crystal, symmetry, system, method, computed bandgap energy [eV], observed
ε-SnAg3 (100), -, t_film = 4.8 Å, PBE+D3, 0.00, "bulk SnAg3 (Pmmn): band gap 0 eV (a metal, no gap)"
PbSn2O3, P21/m, -, HSE06@PBE, 1.18, -
ZrNiGe2, Pmn21, "(100) surface, 5.9 Å film", DFT-r2SCAN, 0.00, -
monoclinic ZrGe2Si3N8, C2/m, -, AM05, 1.11, -
1T-NbS2, P-3m1, -, DFT-PBEsol, 0.00, "NbS2 (P63/mmc): band gap 0 eV (a metal, no gap)"
ilmenite-type LiNbO3, R-3, -, DFT-PBE, 3.97, LiNbO3 (R3c): band gap 4.0 eV (approximate)
monoclinic Cd2P3I, C2/c, -, HSE03, 1.60, band gap 1.74 eV (powder)
InGaN2, P3m1, "(11-20) surface, 6.6 Å film", DFT (LDA), 0.91, "In0.5Ga0.5N (alloy, wurtzite, P63mc): band gap 1.75 eV (film, 295 K, optical absorption)"
rhombohedral ordered Cd0.75Hg0.25Se0.125S0.125Te0.75, R3m, -, HSE03, 0.93, -
CsNiCl3-type CdCsBr3 (10-10), -, t_film = 13.2 Å, DFT-PBEsol, 3.01, bulk CdCsBr3 (P63/mmc): optical gap 4.1 eV (experimental value quoted from earlier work)
HgGa2Te4, I-42m, -, GW (G0W0@PBE), 0.97, -
wolframite-type TaScO4 (001), -, t_film = 10.3 Å, DFT-PBEsol, 3.30, -
monoclinic niobium vanadium oxide (NbVO5), Cm, -, DFT (LDA), 1.66, -
monoclinic cobalt nickel silicide (Co3Ni2Si10), C2/m, -, DFT-r2SCAN, 0.00, -
indium antimonide (InSb), -, "(110) surface slab, approximately 12 Å thick, with P on the outermost Sb sites", HSE06@PBE, 0.55, -
W2GeSi3, P4mm, -, DFT-r2SCAN, 0.00, -
zinc-blende InN (110), -, t_film = 7.1 Å, revTPSS, 0.65, "bulk InN (zincblende, F-43m): band gap 0.61 eV (direct)"
rutile CrO2, P42/mnm, "(001) surface, 5.8 Å film", DFT (LDA), 0.46, -
orthorhombic HfSi2C3, Cmc21, -, HSEsol, 0.89, -
In3GaS4, -, sheet, DFT-PBE, 1.94, -
tetragonal In (100), I4/mmm, t_film = 5.0 Å, DFT (LDA), 0.00, "bulk In (I4/mmm): band gap 0 eV (a metal, no gap)"
delafossite InCuO2, -, -, r2SCANh, 1.43, -
trigonal scandium aluminum nitride (ScAl2N3), P-3m1, "(10-10) surface, t_film = 9.1 Å", DFT-HSE06, 2.22, -
monoclinic ordered ZnSn0.5Si0.5N2, Pc, -, GLLB-SC, 2.83, -